Calculated properties

At the B3LYP level, a neutral F monovacancy (VF) (5-fold site) in Suzuki phase Li6MgF8 (30-site supercell) shows a calculated largest Eg near the Fermi energy of 6.579 eV, a calculated electronic gap between occupied and empty levels of 2.277 eV, a total spin moment ms of the cell of 1 μ_B and a highest spin moment of any atom of 0.071 μ_B.
As measured, undoped ZrO2 (P21/c) has a band gap of 5.5 eV. At the HSE06 hybrid DFT level, a neutral O interstitial in monoclinic ZrO2 (P21/c) (24-atom cell) shows a calculated largest Eg near the Fermi energy of 5.244 eV and a calculated electronic gap between occupied and empty levels of 5.244 eV.
According to vdW-DF-cx, a substitutional F impurity at the O site (F_O) (site 5 of 8) in monoclinic NbVMoO8 (Cm, monoclinic) (doped with 12.5% fluorine) has a calculated largest Eg near the Fermi energy of 0.737 eV and a calculated electronic gap between occupied and empty levels of 0.000 eV.
According to DFT (PBEsol), trigonal Cd5HgS5Se (P31m, trigonal) has a calculated largest Eg near the Fermi energy of 0.690 eV and a calculated electronic gap between occupied and empty levels of 0.690 eV.
At the HSE06 hybrid DFT level, a neutral In-on-Ga antisite defect (InGa) (site 1 of 3) in monoclinic In2Ga3AlN6 (Pm, monoclinic) (24-site supercell) shows a calculated largest Eg near the Fermi energy of 1.641 eV and a calculated electronic gap between occupied and empty levels of 1.641 eV.
According to r2SCAN meta-GGA, a substitutional I impurity at the Te site (ITe) (next to 2 Bi and 1 Sb) in monoclinic BiSbSeTe2 (P2/m, monoclinic) (doped with 12.5% iodine) has a calculated largest Eg near the Fermi energy of 0.307 eV and a calculated electronic gap between occupied and empty levels of 0.000 eV.
Experimentally, W0.5Mo0.5S2 (R3m) has a band gap of 2.2 eV (nanostructure, 1 layer, 295 K, scanning tunnelling spectroscopy). According to r²SCAN+rVV10, rhombohedral ordered W0.5Mo0.5S2 (R3m, rhombohedral) has a calculated largest Eg near the Fermi energy of 0.907 eV and a calculated electronic gap between occupied and empty levels of 0.907 eV.
According to DFT (PBE), a neutral N monovacancy (VN) (next to 1 In and 3 Sc) in trigonal ScIn3Al2N6 (P3m1, trigonal) (36-site supercell) has a calculated largest Eg near the Fermi energy of 0.674 eV and a calculated electronic gap between occupied and empty levels of 0.000 eV.
At the DFT (PBE) level, InAlO3 (R3c) shows a calculated largest Eg near the Fermi energy of 2.279 eV and a calculated electronic gap between occupied and empty levels of 2.279 eV.
In the lab, ZnTe (P63mc) shows a band gap of 2.3 eV (nanostructure, micro-photoluminescence of single nanowires at room temperature). According to PBE0, Bi substituting for Te in wurtzite ZnTe (P63mc) (1 in 18) has a calculated largest Eg near the Fermi energy of 1.585 eV, a calculated electronic gap between occupied and empty levels of 0.797 eV and a highest spin moment of any atom of 0.285 μ_B.
Measurements on InPS4 (I-4) find a band gap of 3.44 eV. At the DFT (PBE) level, tetragonal InPS4 (I-4, tetragonal) shows a calculated largest Eg near the Fermi energy of 2.227 eV and a calculated electronic gap between occupied and empty levels of 2.227 eV.
At the r2SCAN meta-GGA level, a neutral B monovacancy (VB) in cristobalite-type BPO4 (30-site supercell) shows a calculated largest Eg near the Fermi energy of 6.343 eV and a calculated electronic gap between occupied and empty levels of 1.033 eV.
When WTe2 (6-layer polytype, Pmn21) is measured, the band gap is 0.03 eV (film, doped, 2 layers, 10 K, ARPES). At the PBE0@PBE level, 2H-WTe2 (P6_3/mmc, hexagonal) shows a calculated largest Eg near the Fermi energy of 1.842 eV and a calculated electronic gap between occupied and empty levels of 1.842 eV.
At the DFT (PBEsol) level, rhombohedral Mg2InAl3O8 (R-3m, rhombohedral) shows a calculated largest Eg near the Fermi energy of 3.466 eV and a calculated electronic gap between occupied and empty levels of 3.466 eV.
At the DFT (PBEsol) level, a neutral Sc monovacancy (VSc) (site 1 of 2) in orthorhombic ordered Sc0.75Al0.25N (Pmmm, orthorhombic) (+0.75% biaxial strain in the (100) plane (cubic {110}), 32-atom supercell) shows a calculated largest Eg near the Fermi energy of 0.633 eV and a calculated electronic gap between occupied and empty levels of 0.000 eV.
At the DFT (PBEsol) level, a neutral Se-on-S antisite (site 2 of 2) in Zn6S2Se3Te (P3m1) (36-atom cell) (remark: doubtful) shows a calculated largest Eg near the Fermi energy of 0.333 eV.